Calculated properties

Crystal & Symmetry & System & measured & Theory & Remark & Result \\
\hline
TiIr & P4/mmm & -1.6% uniaxial strain along [001] & unstrained TiIr (P4/mmm): volume 14.74 Å³/atom (diffraction) & HSE06 & - & volume 14.7 Å³ per atom \\
YTaGe & P4/nmm, No. 129 & - & - & r2SCAN+rVV10 & doubtful: the average over energy may be far from the value at the Fermi level itself, and can even change the other way & density of states within about 0.2 eV of the Fermi level 0.924 states/eV per atom \\
TlAg₂BiCl₆ & R3̄, No. 148 & - & - & HSE06 & - & calculated band gap 4.08 eV \\
MgCdZnSe₃ & P6₃mc, No. 186 & pressure: 6 GPa & - & evGW0@r2SCAN & - & calculated smallest direct gap 2.713 eV; median energy of the optical transitions 7.315 eV \\
PtFe5 & C2/m & no spin & - & r2SCAN & - & density of states within about 0.2 eV of the Fermi level 1.482 states/eV per atom; energy relative to the ferromagnetic start 964.1 meV per Fe atom \\
HfNbN & P4/nmm & - & - & PET-OMat-S (machine-learned potential) & - & volume 14.2 Å³ per atom \\
Li2CeN2 & P-3m1 & - & - & r2SCAN+D4 & - & volume 11.9 Å³ per atom \\
CuAgSi₄As₆ & Cm, No. 8 & - & - & PBEsol & - & volume 21.2 Å³ per atom \\
ordered Ga₀.₈Al₀.₂As₀.₂P₀.₈ & Imm2, No. 44 & - & - & PBEsol & doubtful & mean electron effective mass 0.32 electron masses \\
InBPSb & P3m1, No. 156 & ε = -3.6% along [11̄00], all other strain components zero & - & r2SCAN & doubtful: the gap is so narrow that the bands may be crossed or inverted & calculated band gap 0.04 eV \\
Pb₃CdS₄ & I4/mmm, No. 139 & - & - & MACE-MPA-0 (machine-learned potential) & - & highest zone-centre vibration of the computed cell 260.4 cm⁻¹; energy relative to the P4/mmm order 8.719 meV/atom \\
C16H10ZnN4O2 & P-1 & - & - & rVV10 & doubtful & hole mass (harmonic mean over directions) 2.681 m_e \\
TiVSn₂S₈ & P3̄m1, No. 164 & - & - & PBEsol+SOC & - & net magnetic moment 0.08 μB per atom \\
ScVSb & I4/mmm & - & - & MS0 & - & density of states within about 0.2 eV of the Fermi level 0.784 states/eV per atom \\
Nb₅W & P4/mmm, No. 123 & - & - & PBEsol & - & density of states within about 0.2 eV of the Fermi level 1.175 states/eV per atom \\
Sc5Pt4Sn & P4/mmm & +1.6% uniaxial strain along [100] & - & MVS & - & density of states within about 0.2 eV of the Fermi level 0.601 states/eV per atom \\